Computed values

Compound & Symmetry & Case & Method & Remark & Result & measured \\
\hline
MgSiN2 & R-3m & (11-20) surface, 7.1 Å film & r²SCAN & - & calculated smallest direct gap 1.761 eV & MgSiN2 (Pna21): smallest direct gap = 6.35 eV (film, optical transmittance) \\
ScNaRbCsF6 & F-43m, #216 & strontium substitutional on cesium, 1 of 4 replaced & PBEsol & - & lattice constant a 8.619 Å; mean distance from the doped site to its 12 nearest neighbours 2.817 Å; change in volume per atom -2.609 % & - \\
alpha-tin & - & (110) face, 18.8-Å-thick slab passivated with hydrogen & r²SCAN & doubtful: it includes the strain energy of another functional's geometry & surface energy relative to the bulk and H2 molecules 0.491 J/m² & - \\
NbP (niobium phosphide) & P-6m2, #187 & (11-20) face, film thickness 4.9 Å & PBEsol+SOC & - & density of states within about 0.2 eV of the Fermi level 1.030 states/eV per atom & - \\
Mg2SrCO & P3m1, #156 & (11-20) face, film thickness 5.6 Å & PBEsol & - & mean distance to the nearest neighbour 2.173 Å; distance between the film's outermost nuclei 4.249 Å; shortest distance between two atoms 2.013 Å & - \\
WMoTeSe3 & Cm & neutral Te-on-Mo antisite (next to 5 Se and 1 Te), 24-atom cell & PBEsol & - & calculated gap between filled and empty levels 0.000 eV & - \\
CuO (cupric oxide) & - & bismuth substitutional on copper in a sheet, 25% Bi doping & PBEsol+D3 & - & density of states within about 0.4 eV of the Fermi level 0.357 states/eV per atom & - \\
GaBi (gallium bismuthide) & P4/nmm, #129 & (001) face, film thickness 18.8 Å & PBEsol & - & surface energy 0.3 J/m² & - \\
Cu7InO4 & C2/m, #12 & neutral indium-on-copper antisite defect (site 3 of 4), 24-atom simulation cell, with respect to the elemental phases & PET-MAD-S 1.6 (machine-learned potential) & - & formation energy 0.2 eV & - \\
bismuth-I & - & (0001) face, film thickness 15.5 Å & r²SCAN & - & density of states within about 0.2 eV of the Fermi level 0.096 states/eV per atom & - \\
CuGaS2 (copper gallium sulfide) & R-3m, #166 & - & PBEsol & - & density of states within about 0.4 eV of the Fermi level 0.381 states/eV per atom & - \\
Hf2CH & R-3m, #166 & phosphorus substitutional on carbon, 1 of 7 replaced & PBEsol & - & lattice constant a 3.318 Å; lattice constant c 15.65 Å; mean distance from the doped site to its 6 nearest neighbours 2.440 Å; change in volume per atom 3.437 % & - \\